DFT results

| crystal | space group | expt. | functional | remark | result |
|---|---|---|---|---|---|
| ordered Mg$_{0.4}$Cd$_{0.6}$Se$_{0.2}$S$_{0.8}$ | I-4m2 | - | DFT-r2SCAN | - | lattice thermal conductivity along a at 300 K by the Boltzmann equation in r2SCAN 8.60 W/(m K); lattice thermal conductivity along b at 300 K by the Boltzmann equation in r2SCAN 8.60 W/(m K); lattice thermal conductivity along c at 300 K by the Boltzmann equation in r2SCAN 5.21 W/(m K); free path beyond which half of the heat is carried at 300 K by the Boltzmann equation in r2SCAN 69.4 nm; mean lattice thermal conductivity with one isotope of each element at 300 K by the Boltzmann equation in r2SCAN 7.72 W/(m K); share of the heat-carrying phonons' scattering that is by four-phonon collisions at 300 K by the Boltzmann equation in r2SCAN 17.6 % |
| NaSbTeO$_6$ | P-31c | - | DFT-r2SCAN | - | lattice thermal conductivity along a at 300 K by the Boltzmann equation in r2SCAN 18.02 W/(m K); lattice thermal conductivity along b at 300 K by the Boltzmann equation in r2SCAN 18.02 W/(m K); lattice thermal conductivity along c at 300 K by the Boltzmann equation in r2SCAN 1.78 W/(m K); free path beyond which half of the heat is carried at 300 K by the Boltzmann equation in r2SCAN 55.3 nm; mean lattice thermal conductivity with one isotope of each element at 300 K by the Boltzmann equation in r2SCAN 12.80 W/(m K); share of the heat-carrying phonons' scattering that is by four-phonon collisions at 300 K by the Boltzmann equation in r2SCAN 10.9 % |
| TlCuTiS$_3$ | P2$_1$/m | - | r2SCAN+rVV10 | - | lattice thermal conductivity along a at 300 K by the Boltzmann equation in r2SCAN 0.82 W/(m K); lattice thermal conductivity along b at 300 K by the Boltzmann equation in r2SCAN 2.36 W/(m K); lattice thermal conductivity along c at 300 K by the Boltzmann equation in r2SCAN 0.91 W/(m K); free path beyond which half of the heat is carried at 300 K by the Boltzmann equation in r2SCAN 7.2 nm; mean lattice thermal conductivity with one isotope of each element at 300 K by the Boltzmann equation in r2SCAN 1.39 W/(m K); share of the heat-carrying phonons' scattering that is by four-phonon collisions at 300 K by the Boltzmann equation in r2SCAN 19.0 % |
| Cu$_3$In$_2$GaSe$_6$ | C2 | - | DFT-r2SCAN | - | lattice thermal conductivity along a at 300 K by the Boltzmann equation in r2SCAN 5.40 W/(m K); lattice thermal conductivity along b at 300 K by the Boltzmann equation in r2SCAN 5.76 W/(m K); lattice thermal conductivity along c at 300 K by the Boltzmann equation in r2SCAN 5.63 W/(m K); free path beyond which half of the heat is carried at 300 K by the Boltzmann equation in r2SCAN 221.2 nm; mean lattice thermal conductivity with one isotope of each element at 300 K by the Boltzmann equation in r2SCAN 5.62 W/(m K); share of the heat-carrying phonons' scattering that is by four-phonon collisions at 300 K by the Boltzmann equation in r2SCAN 16.0 % |
| CaGd$_2$Te$_4$ | P2/m | - | DFT-r2SCAN | without scattering by spins | lattice thermal conductivity along a at 300 K by the Boltzmann equation in r2SCAN 2.71 W/(m K); lattice thermal conductivity along b at 300 K by the Boltzmann equation in r2SCAN 3.51 W/(m K); lattice thermal conductivity along c at 300 K by the Boltzmann equation in r2SCAN 2.01 W/(m K); mean lattice thermal conductivity with one isotope of each element at 300 K by the Boltzmann equation in r2SCAN 2.69 W/(m K); lattice thermal conductivity in its best direction at 300 K by the Boltzmann equation in r2SCAN 3.51 W/(m K) |
| TbBS$_3$ | Pna2$_1$ | - | DFT-r2SCAN | - | lattice thermal conductivity along a at 300 K by the Boltzmann equation in r2SCAN 2.22 W/(m K); lattice thermal conductivity along b at 300 K by the Boltzmann equation in r2SCAN 1.74 W/(m K); lattice thermal conductivity along c at 300 K by the Boltzmann equation in r2SCAN 2.15 W/(m K); free path beyond which half of the heat is carried at 300 K by the Boltzmann equation in r2SCAN 37.6 nm; mean lattice thermal conductivity with one isotope of each element at 300 K by the Boltzmann equation in r2SCAN 2.05 W/(m K); share of the heat-carrying phonons' scattering that is by four-phonon collisions at 300 K by the Boltzmann equation in r2SCAN 5.0 % |
| ZnAl$_{10}$O$_{16}$ | R3m | - | DFT-r2SCAN | - | lattice thermal conductivity along a at 300 K by the Boltzmann equation in r2SCAN 21.97 W/(m K); lattice thermal conductivity along b at 300 K by the Boltzmann equation in r2SCAN 21.97 W/(m K); lattice thermal conductivity along c at 300 K by the Boltzmann equation in r2SCAN 22.06 W/(m K); free path beyond which half of the heat is carried at 300 K by the Boltzmann equation in r2SCAN 108.5 nm; mean lattice thermal conductivity with one isotope of each element at 300 K by the Boltzmann equation in r2SCAN 22.58 W/(m K); share of the heat-carrying phonons' scattering that is by four-phonon collisions at 300 K by the Boltzmann equation in r2SCAN 2.2 % |
| GaS$_2$ | P-1 | - | r2SCAN+rVV10 | - | lattice thermal conductivity along a at 300 K by the Boltzmann equation in r2SCAN 11.16 W/(m K); lattice thermal conductivity along b at 300 K by the Boltzmann equation in r2SCAN 1.52 W/(m K); lattice thermal conductivity along c at 300 K by the Boltzmann equation in r2SCAN 7.33 W/(m K); free path beyond which half of the heat is carried at 300 K by the Boltzmann equation in r2SCAN 29.7 nm; mean lattice thermal conductivity with one isotope of each element at 300 K by the Boltzmann equation in r2SCAN 6.68 W/(m K); share of the heat-carrying phonons' scattering that is by four-phonon collisions at 300 K by the Boltzmann equation in r2SCAN 15.6 % |
| LiBaSb | P6$_3$/mmc | - | DFT-r2SCAN | - | lattice thermal conductivity along a at 300 K by the Boltzmann equation in r2SCAN 3.67 W/(m K); lattice thermal conductivity along b at 300 K by the Boltzmann equation in r2SCAN 3.67 W/(m K); lattice thermal conductivity along c at 300 K by the Boltzmann equation in r2SCAN 3.15 W/(m K); free path beyond which half of the heat is carried at 300 K by the Boltzmann equation in r2SCAN 24.8 nm; mean lattice thermal conductivity with one isotope of each element at 300 K by the Boltzmann equation in r2SCAN 3.59 W/(m K); share of the heat-carrying phonons' scattering that is by four-phonon collisions at 300 K by the Boltzmann equation in r2SCAN 26.3 % |
| MgB$_4$ (magnesium tetraboride) | Pnma | - | DFT-r2SCAN | - | lattice thermal conductivity along a at 300 K by the Boltzmann equation in r2SCAN 10.03 W/(m K); lattice thermal conductivity along b at 300 K by the Boltzmann equation in r2SCAN 16.83 W/(m K); lattice thermal conductivity along c at 300 K by the Boltzmann equation in r2SCAN 12.07 W/(m K); free path beyond which half of the heat is carried at 300 K by the Boltzmann equation in r2SCAN 22.7 nm; mean lattice thermal conductivity with one isotope of each element at 300 K by the Boltzmann equation in r2SCAN 14.09 W/(m K); share of the heat-carrying phonons' scattering that is by four-phonon collisions in r2SCAN at 300 K 10.16 % |
| Ba$_3$Sn$_2$ | P4$_3$2$_1$2 | - | DFT-r2SCAN | - | lattice thermal conductivity along a at 300 K by the Boltzmann equation in r2SCAN 0.72 W/(m K); lattice thermal conductivity along b at 300 K by the Boltzmann equation in r2SCAN 0.72 W/(m K); lattice thermal conductivity along c at 300 K by the Boltzmann equation in r2SCAN 0.70 W/(m K); free path beyond which half of the heat is carried at 300 K by the Boltzmann equation in r2SCAN 17.9 nm; mean lattice thermal conductivity with one isotope of each element at 300 K by the Boltzmann equation in r2SCAN 0.72 W/(m K); share of the heat-carrying phonons' scattering that is by four-phonon collisions at 300 K by the Boltzmann equation in r2SCAN 7.0 % |
| ordered CdSnAs$_{0.5}$P$_{1.5}$ | C2 | - | r2SCAN+rVV10 | - | lattice thermal conductivity along a at 300 K by the Boltzmann equation in r2SCAN 12.11 W/(m K); lattice thermal conductivity along b at 300 K by the Boltzmann equation in r2SCAN 11.18 W/(m K); lattice thermal conductivity along c at 300 K by the Boltzmann equation in r2SCAN 12.18 W/(m K); free path beyond which half of the heat is carried at 300 K by the Boltzmann equation in r2SCAN 321.9 nm; mean lattice thermal conductivity with one isotope of each element at 300 K by the Boltzmann equation in r2SCAN 12.24 W/(m K); share of the heat-carrying phonons' scattering that is by four-phonon collisions at 300 K by the Boltzmann equation in r2SCAN 17.9 % |
| Na2CdTeS | P3m1 | - | DFT-r2SCAN | - | lattice thermal conductivity along a at 300 K by the Boltzmann equation in r2SCAN 1.17 W/(m K); lattice thermal conductivity along b at 300 K by the Boltzmann equation in r2SCAN 1.17 W/(m K); lattice thermal conductivity along c at 300 K by the Boltzmann equation in r2SCAN 0.63 W/(m K); free path beyond which half of the heat is carried at 300 K by the Boltzmann equation in r2SCAN 10.2 nm; mean lattice thermal conductivity with one isotope of each element at 300 K by the Boltzmann equation in r2SCAN 0.99 W/(m K); share of the heat-carrying phonons' scattering that is by four-phonon collisions at 300 K by the Boltzmann equation in r2SCAN 14.1 % |
| Zn$_3$BeS$_4$ | R3m | - | r2SCAN+rVV10 | - | lattice thermal conductivity along a at 300 K by the Boltzmann equation in r2SCAN 21.20 W/(m K); lattice thermal conductivity along b at 300 K by the Boltzmann equation in r2SCAN 21.20 W/(m K); lattice thermal conductivity along c at 300 K by the Boltzmann equation in r2SCAN 17.75 W/(m K); free path beyond which half of the heat is carried at 300 K by the Boltzmann equation in r2SCAN 172.6 nm; mean lattice thermal conductivity with one isotope of each element at 300 K by the Boltzmann equation in r2SCAN 21.55 W/(m K); share of the heat-carrying phonons' scattering that is by four-phonon collisions at 300 K by the Boltzmann equation in r2SCAN 12.3 % |
| KSbO3 | R-3 | - | r2SCAN+rVV10 | - | lattice thermal conductivity along a at 300 K by the Boltzmann equation in r2SCAN 8.55 W/(m K); lattice thermal conductivity along b at 300 K by the Boltzmann equation in r2SCAN 8.55 W/(m K); lattice thermal conductivity along c at 300 K by the Boltzmann equation in r2SCAN 3.10 W/(m K); free path beyond which half of the heat is carried at 300 K by the Boltzmann equation in r2SCAN 38.6 nm; mean lattice thermal conductivity with one isotope of each element at 300 K by the Boltzmann equation in r2SCAN 6.76 W/(m K); share of the heat-carrying phonons' scattering that is by four-phonon collisions at 300 K by the Boltzmann equation in r2SCAN 5.1 % |
| chalcopyrite ZnSiSb$_2$ | - | - | r2SCAN+rVV10 | - | lattice thermal conductivity along a at 300 K by the Boltzmann equation in r2SCAN 21.78 W/(m K); lattice thermal conductivity along b at 300 K by the Boltzmann equation in r2SCAN 21.78 W/(m K); lattice thermal conductivity along c at 300 K by the Boltzmann equation in r2SCAN 20.45 W/(m K); free path beyond which half of the heat is carried at 300 K by the Boltzmann equation in r2SCAN 427.1 nm; mean lattice thermal conductivity with one isotope of each element at 300 K by the Boltzmann equation in r2SCAN 21.88 W/(m K); share of the heat-carrying phonons' scattering that is by four-phonon collisions at 300 K by the Boltzmann equation in r2SCAN 15.1 % |
| chalcopyrite copper gallium disulfide | I-42d | thermal conductivity = 9.3 W/(m K) (295 K) | r2SCAN+rVV10 | - | lattice thermal conductivity along a at 300 K by the Boltzmann equation in r2SCAN 12.04 W/(m K); lattice thermal conductivity along b at 300 K by the Boltzmann equation in r2SCAN 12.04 W/(m K); lattice thermal conductivity along c at 300 K by the Boltzmann equation in r2SCAN 13.53 W/(m K); free path beyond which half of the heat is carried at 300 K by the Boltzmann equation in r2SCAN 230.8 nm; mean lattice thermal conductivity with one isotope of each element at 300 K by the Boltzmann equation in r2SCAN 12.63 W/(m K); share of the heat-carrying phonons' scattering that is by four-phonon collisions at 300 K by the Boltzmann equation in r2SCAN 14.3 % |
| orthorhombic bismuth metasilicate | Cmc2$_1$ | - | DFT-r2SCAN | - | lattice thermal conductivity along a at 300 K by the Boltzmann equation in r2SCAN 1.07 W/(m K); lattice thermal conductivity along b at 300 K by the Boltzmann equation in r2SCAN 1.73 W/(m K); lattice thermal conductivity along c at 300 K by the Boltzmann equation in r2SCAN 3.22 W/(m K); free path beyond which half of the heat is carried at 300 K by the Boltzmann equation in r2SCAN 4.3 nm; mean lattice thermal conductivity with one isotope of each element at 300 K by the Boltzmann equation in r2SCAN 2.01 W/(m K); share of the heat-carrying phonons' scattering that is by four-phonon collisions at 300 K by the Boltzmann equation in r2SCAN 18.9 % |
| CeOs$_4$B$_4$ | P4$_2$/n | - | DFT-r2SCAN | without scattering by electrons or spins | lattice thermal conductivity along a at 300 K by the Boltzmann equation in r2SCAN 12.12 W/(m K); lattice thermal conductivity along b at 300 K by the Boltzmann equation in r2SCAN 12.12 W/(m K); lattice thermal conductivity along c at 300 K by the Boltzmann equation in r2SCAN 23.80 W/(m K); mean lattice thermal conductivity with one isotope of each element at 300 K by the Boltzmann equation in r2SCAN 16.40 W/(m K); lattice thermal conductivity in its best direction at 300 K by the Boltzmann equation in r2SCAN 23.80 W/(m K) |
| SrAlSiN$_3$ | P2$_1$ | - | DFT-r2SCAN | - | lattice thermal conductivity along a at 300 K by the Boltzmann equation in r2SCAN 19.17 W/(m K); lattice thermal conductivity along b at 300 K by the Boltzmann equation in r2SCAN 19.03 W/(m K); lattice thermal conductivity along c at 300 K by the Boltzmann equation in r2SCAN 17.88 W/(m K); free path beyond which half of the heat is carried at 300 K by the Boltzmann equation in r2SCAN 238.5 nm; mean lattice thermal conductivity with one isotope of each element at 300 K by the Boltzmann equation in r2SCAN 18.40 W/(m K); share of the heat-carrying phonons' scattering that is by four-phonon collisions at 300 K by the Boltzmann equation in r2SCAN 4.4 % |
| Ti3SiO8 | P-43m | - | DFT-r2SCAN | - | lattice thermal conductivity along a at 300 K by the Boltzmann equation in r2SCAN 3.69 W/(m K); lattice thermal conductivity along b at 300 K by the Boltzmann equation in r2SCAN 3.69 W/(m K); lattice thermal conductivity along c at 300 K by the Boltzmann equation in r2SCAN 3.69 W/(m K); free path beyond which half of the heat is carried at 300 K by the Boltzmann equation in r2SCAN 2.8 nm; mean lattice thermal conductivity with one isotope of each element at 300 K by the Boltzmann equation in r2SCAN 3.70 W/(m K); share of the heat-carrying phonons' scattering that is by four-phonon collisions at 300 K by the Boltzmann equation in r2SCAN 12.6 % |
| Cu2CdGeTe4 | I-42m | - | r2SCAN+rVV10 | - | lattice thermal conductivity along a at 300 K by the Boltzmann equation in r2SCAN 5.54 W/(m K); lattice thermal conductivity along b at 300 K by the Boltzmann equation in r2SCAN 5.54 W/(m K); lattice thermal conductivity along c at 300 K by the Boltzmann equation in r2SCAN 4.33 W/(m K); free path beyond which half of the heat is carried at 300 K by the Boltzmann equation in r2SCAN 100.5 nm; mean lattice thermal conductivity with one isotope of each element at 300 K by the Boltzmann equation in r2SCAN 5.21 W/(m K); share of the heat-carrying phonons' scattering that is by four-phonon collisions in r2SCAN with dispersion forces at 300 K 18 % |
| chalcopyrite CdSiSb$_2$ | - | - | r2SCAN+rVV10 | - | lattice thermal conductivity along a at 300 K by the Boltzmann equation in r2SCAN 6.05 W/(m K); lattice thermal conductivity along b at 300 K by the Boltzmann equation in r2SCAN 6.05 W/(m K); lattice thermal conductivity along c at 300 K by the Boltzmann equation in r2SCAN 5.50 W/(m K); free path beyond which half of the heat is carried at 300 K by the Boltzmann equation in r2SCAN 168.7 nm; mean lattice thermal conductivity with one isotope of each element at 300 K by the Boltzmann equation in r2SCAN 5.96 W/(m K); share of the heat-carrying phonons' scattering that is by four-phonon collisions at 300 K by the Boltzmann equation in r2SCAN 20.6 % |
| Cu$_2$CdSnTe$_2$Se$_2$ | Fmm2 | - | r2SCAN+rVV10 | without scattering by electrons | lattice thermal conductivity along a at 300 K by the Boltzmann equation in r2SCAN 4.45 W/(m K); lattice thermal conductivity along b at 300 K by the Boltzmann equation in r2SCAN 4.20 W/(m K); lattice thermal conductivity along c at 300 K by the Boltzmann equation in r2SCAN 3.47 W/(m K); mean lattice thermal conductivity with one isotope of each element at 300 K by the Boltzmann equation in r2SCAN 4.08 W/(m K); lattice thermal conductivity in its best direction at 300 K by the Boltzmann equation in r2SCAN 4.45 W/(m K) |